GGA-PBEsol run on CdAu5 (F-43m) finished: volume = 18.7 Å³ per atom
DFT-LDA run on rorisite (CaFCl) (P4/nmm), at 6 GPa finished: volume = 15.0 Å³ per atom; vs experimental value: CaFCl (P4/nmm) at ambient pressure: volume 17.23 Å³/atom (diffraction)
PET-OMat-S (machine-learned potential) run on PdSe (P63/mmc) finished: volume = 18.7 Å³ per atom; vs experimental value: PdSe (P42/mbc): volume 19.50 Å³/atom (153 K, diffraction)
vdW-DF run on MgO (Fm-3m), +1% biaxial strain in the (110) plane finished: volume = 10.2 Å³ per atom; vs experimental value: unstrained MgO (Fm-3m): volume 9.34 Å³/atom (diffraction)
DFT-LDA run on antiperovskite Sr3NSb (Pm-3m), +0.8% biaxial strain in the (111) plane finished: volume = 26.5 Å³ per atom
r2SCAN meta-GGA run on α-Sn (Fd-3m) finished: volume = 35.4 Å³ per atom; vs experimental value: volume 34.19 Å³/atom (diffraction)
PET-OMAD-S (machine-learned potential) run on cadmium dolomite (Mg0.5Cd0.5CO3) finished: volume = 10.3 Å³ per atom; vs experimental value: volume 10.30 Å³/atom (diffraction)
GFN1-xTB (tight binding) run on zinc-blende AlAs (F-43m), +0.5% uniaxial strain along [111] finished: volume = 21.8 Å³ per atom; vs experimental value: unstrained AlAs (F-43m): volume 22.67 Å³/atom (diffraction)
GGA-PBEsol run on ZnHgS2 (P-4m2) finished: volume = 22.2 Å³ per atom
PET-OMat-S (machine-learned potential) run on InBN2 (P-4m2) finished: volume = 10.2 Å³ per atom
PET-OMAD-S (machine-learned potential) run on Hf2Au (I4/mmm) finished: volume = 19.8 Å³ per atom; vs experimental value: volume 20.19 Å³/atom (diffraction)
GGA-PBE run on TiSi3C4 (P-4m2), -1% biaxial strain in the (001) plane finished: volume = 11.1 Å³ per atom
PET-MAD-S 1.6 (machine-learned potential) run on TiSiC2 (P3m1), +0.75% uniaxial strain along [11-20] finished: volume = 11.8 Å³ per atom
r2SCAN meta-GGA run on RuIrAgTi (P3m1) finished: volume = 15.2 Å³ per atom
GGA-PBEsol run on TaMo (P4/nmm) finished: volume = 16.4 Å³ per atom
GGA-PBE run on ordered HgSe0.5Te0.5 (R3m) finished: volume = 33.8 Å³ per atom